Calculated properties

monoclinic CsSb₂ in #12
functional: r2SCAN+rVV10 shifted to the HSE06 gap
calculated optical absorption onset relative to Eg: 0.50 eV
direct absorption onset at α = 10 μm⁻¹: 2.04 eV
α_dir(589 nm): 13 per μm
ideal solar cell efficiency for a 0.5 μm thick absorber with direct absorption only: 21.0 %

monoclinic MnCeBaN₄ in #11
functional: DFT (r2SCAN)
site-projected magnetic moment of Ce: 0.39 Bohr magnetons
site-projected magnetic moment of Mn: 0.56 Bohr magnetons

tetragonal Cu₂TiZr in #123
functional: DFT (r2SCAN)
spectral reflectance R(λ) at 450 nm: 43 %
spectral reflectance R(λ) at 550 nm: 51 %
spectral reflectance R(λ) at 633 nm: 54 %
spectral reflectance R(λ) at 650 nm: 54 %

monoclinic Zn₂Ba₃Sb₂As₂ in #12
functional: r2SCAN+rVV10
orbital-resolved DOS at EF for Ba 5d (eV⁻¹ per Ba atom): 0.079
orbital-resolved DOS at EF for Zn 3d (eV⁻¹ per Zn atom): 0.002
orbital-resolved DOS at EF for Sb 5s (eV⁻¹ per Sb atom): 0.016
orbital-resolved DOS at EF for Sb 5p (eV⁻¹ per Sb atom): 0.19
orbital-resolved DOS at EF for As 4s (eV⁻¹ per As atom): 0.002
orbital-resolved DOS at EF for As 4p (eV⁻¹ per As atom): 0.024

C2H5N4O3PZn in C2/c
functional: r2SCAN+rVV10
stiffness coefficient c44: 9.0 GPa
stiffness coefficient c55: 11.5 GPa
stiffness coefficient c66: 3.5 GPa
stiffness coefficient c15: -5.2 GPa
stiffness coefficient c25: -15.1 GPa
stiffness coefficient c35: -10.2 GPa

tetragonal CrAlNiO₄ in #76
functional: hybrid DFT (HSE06)
calculated energy band gap: 3.92 eV

Cs5TlCl6 in C2/m
functional: hybrid DFT (HSE06)
calculated energy band gap: 5.68 eV

orthorhombic Ga₃Cu₂Ba in #63
functional: DFT (r2SCAN)
mean Bader charge on barium atoms: 1.14 e
mean Bader charge on copper atoms: -0.27 e
mean Bader charge on gallium atoms: -0.20 e

monoclinic CuAgO₂ in #5
functional: r2SCAN+U
V/N: 12.5 Å^3/atom
measured: CuAgO2 (R-3m): volume 12.39 Å³/atom (diffraction)

monoclinic Ni₄Zn₃Sb₂O₁₂ in #15
functional: hybrid DFT (HSE06)
max. abs. magnetic moment per Ni atom (within atomic spheres): 1.70 Bohr magnetons
max. abs. magnetic moment per O atom (within atomic spheres): 0.14 Bohr magnetons

monoclinic V₅Pb₂O₁₂ in #13
functional: r2SCAN+U
stiffness coefficient c44: 40.2 GPa
stiffness coefficient c55: 52.1 GPa
stiffness coefficient c66: 39.6 GPa
stiffness coefficient c15: -23.4 GPa
stiffness coefficient c25: 1.5 GPa
stiffness coefficient c35: 28.9 GPa

AcHBrCl in R3m
functional: r2SCAN+rVV10
⟨V_Bader⟩(Ac): 23.4 Å³
⟨V_Bader⟩(H): 9.7 Å³
⟨V_Bader⟩(Br): 38.1 Å³
⟨V_Bader⟩(Cl): 32.1 Å³